Simulation summary

We ran PET-OMat-S (machine-learned potential) on rock-salt NTi (+3% axial strain along [001] at fixed cross-section) and found that its energy difference ΔE with respect to the unstrained lattice is 12.61 meV atom⁻¹ and its σ (uniaxial, tension positive) is 13.17 GPa.
We ran PET-OMat-S (machine-learned potential) on HfNb2TiO8 (Cmm2) and found that its atomic volume is 12.1 Å^3/atom.
When CO6Si2 (C222, #21) is calculated with PBE (remark: doubtful), the directionally averaged hole effective mass (harmonic mean) is 2.408 m_0.
When Ti2CSi (R-3m) is calculated with PBEsol, the DOS near E_F (about ±0.2 eV) is 0.469 states/eV per atom and the average Fermi velocity is 4.081 10⁵ m/s.
When CuTaO3 (R-3c) is calculated with MACE-MPA-0+D3(BJ) (machine-learned potential), the bulk modulus B is 216 GPa.
When Fe3KO6Rb2 (P-1, #2) is calculated with PBE+U, the heat of formation is -1.65 eV atom⁻¹.
When HfTa (Cmmm) is calculated with PBE, the DOS near E_F (about ±0.2 eV) is 1.685 states/eV per atom and the average Fermi velocity is 4.037 10⁵ m/s.
When a sheet of BiGeSbSe4 is calculated with PBE, the length of lattice vector a is 4.090 Å, the unit-cell edge length b is 7.184 Å, the mean distance to the closest neighbouring atom is 2.728 Å and the thickness excluding van der Waals radii is 10.34 Å.
We ran PBEsol on As2CaNi2 (I4/mmm, #139) and found that its DOS near E_F (about ±0.2 eV) is 0.489 states/eV per atom, its free-carrier plasma energy averaged over all directions is 4.822 eV, its intraband plasma frequency ω_p (E ∥ ab) is 4.246 eV, its Drude plasma energy ħω_p along the c axis is 5.806 eV, its orientation-averaged ρλ product is 12.01 10⁻¹⁶ Ω m² and its in-plane ρλ product is 14.61 10⁻¹⁶ Ω m². In the lab, As2CaNi2 (I4/mmm) shows a plasma energy of 4.34 eV (single crystal, in the basal plane, 300 K, ab-plane reflectance).
We ran r2SCAN on Cd2O7PV (P21, #4) and found that its computed band gap on the k-point mesh, which may exceed the true gap (0 if below 0.1 eV) is 3.03 eV.
When cuprite (Cu2O) is calculated with PET-OMat-S (machine-learned potential), the atomic volume is 13.1 Å^3/atom. In experiments on it, the volume is 12.97 Å³/atom (diffraction).
When O7P2Si (P63/m, #176) is calculated with PBE+D3, the heat of formation is -2.25 eV atom⁻¹.
When CdHgS3Zn (Imm2, #44) (shear strain of +2.25% between the [001] and [100] directions) is calculated with Stillinger-Weber (force field), the energy difference ΔE with respect to the unstrained lattice is 1.076 meV atom⁻¹ and the shear component of the stress tensor is 0.672 GPa.
We ran SevenNet-0 (machine-learned potential) on wurtzite AsIn ((0001) in-plane biaxial strain of -1%) (remark: without LO-TO splitting) and found that its ω_max(Γ) is 192 cm^-1. As measured, AsIn (P63mc) has a highest zone-centre phonon of 217.2 cm⁻¹ (nanostructure, 78 K, Raman scattering).
We ran PBEsol on GeNbSi3W (Amm2, #38) ((100) in-plane biaxial strain of +3.6%) and found that its DOS near E_F (about ±0.2 eV) is 0.289 states/eV per atom, its energy difference ΔE with respect to the unstrained lattice is 53.26 meV atom⁻¹ and its ⟨σ_∥⟩ (tension positive) is 15.22 GPa.
We ran PET-OMAD-S (machine-learned potential) on CdMg4S5 (R3m) (remark: without LO-TO splitting) and found that its ω_max(Γ) is 397 cm^-1.
When Co2FeNi (P4/mmm, #123) (keeping the FePt2Ni lattice) is calculated with PBEsol, the total magnetic moment per atom is 1.74 Bohr magnetons per atom.
We ran PBE on NbY (Cm, #8) (-3% axial strain along [100] at fixed cross-section) and found that its DOS near E_F (about ±0.2 eV) is 1.263 states/eV per atom, its energy difference ΔE with respect to the unstrained lattice is 7.976 meV atom⁻¹ and its σ (uniaxial, tension positive) is -3.448 GPa.
When Pb4SSe2Te (P3m1, #156) is calculated with PBE (remark: doubtful: it includes the strain energy of another functional's geometry), the heat of formation is -0.40 eV atom⁻¹.
We ran LDA on CCd3Sc (Pm-3m, #221) and found that its bulk modulus B is 85 GPa.
When NbO4W (P-421m, #113) is calculated with CHGNet 0.3.0 (machine-learned potential) (remark: doubtful: it relaxed to a cell whose proportions differ from the given one's by over 8%), the bulk modulus B is 166 GPa.
We ran PBE on hcp Ni (P63/mmc) (-2.4% biaxial strain in the (11-20) plane, other dimensions held) and found that its total magnetic moment per atom is 0.62 Bohr magnetons per atom. Experimentally, unstrained Ni (Fm-3m) has a saturation moment per atom of 0.616 μB (near 0 K).
When CHfN3Zr3 (Amm2, #38) is calculated with PBE, the computed band-gap energy is 0.00 eV.
We ran rSCAN on FH7Mg4 (Amm2, #38) (-0.5% [010] uniaxial strain) and found that its computed direct band gap is 5.355 eV.